First-principles data

orthorhombic AgAlO$_2$ (space group Pna2$_1$) (+4.5% uniaxial strain along [001]) was studied in r2SCAN, where its cell length a equals 5.331 Å, its lattice parameter b equals 6.822 Å, its unit-cell edge length c equals 5.662 Å, its ρ$_{calc}$ equals 5.382 g/cm³, its average nearest-neighbor distance ⟨d$_{NN}$⟩ equals 1.916 Å and its d$_{min}$(O–first shell) equals 1.764 Å. Experimentally, AgAlO2 (Pna21) has a = 5.431, b = 6.98, c = 5.375 Å (diffraction, on the paper's own axes).

Within vdW-DF-C09, cubic CaLaCuGa (space group F$\bar{4}$3m) is found to have an E$_{form}$ of -0.32 eV/atom.

orthorhombic CsCuS (space group Cmcm) was studied in r2SCAN, where its electron effective mass m* equals 0.38 m0.

orthorhombic IrPdSi$_2$ (space group Pmc2$_1$) was studied in HSE06, where its E$_{form}$ equals -0.79 eV/atom.

Within r2SCAN, PdPt2Sb2 (space group R-3m) is found to have a cell length a of 4.028 Å, a unit-cell edge length c of 21.28 Å, a ρ$_{calc}$ of 12.33 g/cm³ and an average nearest-neighbor distance ⟨d$_{NN}$⟩ of 2.654 Å.

rhombohedral LaPd$_2$Al (space group R$\bar{3}$m) was studied in HSE06, where its minimum optical phonon frequency ω$_{min}$ at the Γ point (imaginary modes negative) equals 88.19 cm-1.

rock-salt GeSe was studied in optB88-vdW, where its maximum zone-centre vibrational frequency of the computational cell equals 97.36 cm-1.

Within LDA, orthorhombic In$_4$N$_3$As (space group Pmm2) is found to have a V/N of 17.6 Å3/atom.

monoclinic Nb$_2$Co$_2$NiAl (space group P2/m) was studied in SG4, where its V/N equals 13.1 Å3/atom.

Within HSE06, monoclinic La$_3$AgO$_6$ (space group P2/m) is found to have a calculated electronic band gap of 2.47 eV.

Within r2SCAN, monoclinic GaTaO$_4$ (space group C2/m) is found to have a maximum zone-centre vibrational frequency of the computational cell of 938.5 cm-1.

tetragonal ordered AlP$_{0.75}$As$_{0.25}$ (space group P$\bar{4}$m2) (+2% biaxial strain in the (001) plane) was studied in LDA (VWN), where its calculated electronic band gap equals 1.22 eV.

Within HSE06, Mg2Zn2STe3 (space group Pmm2) is found to have a calculated min. direct gap of 2.097 eV.

Sc2AsSe (space group R-3m) (on the lattice of Sc2AsS) was studied in r2SCAN, where its bulk resistivity at room temperature equals 15.2 micro-ohm cm.

monoclinic ordered Mg$_{0.5}$Cd$_{0.5}$Se$_{0.5}$Te$_{0.5}$ (space group Cc) was studied in LC-ωPBE, where its calculated electronic band gap equals 6.84 eV.

Within vdW-DF3-opt1, monoclinic ordered Ga$_{0.4}$Al$_{0.6}$As (space group Cm) (-2.4% uniaxial strain along [100]) is found to have a V/N of 22.7 Å3/atom.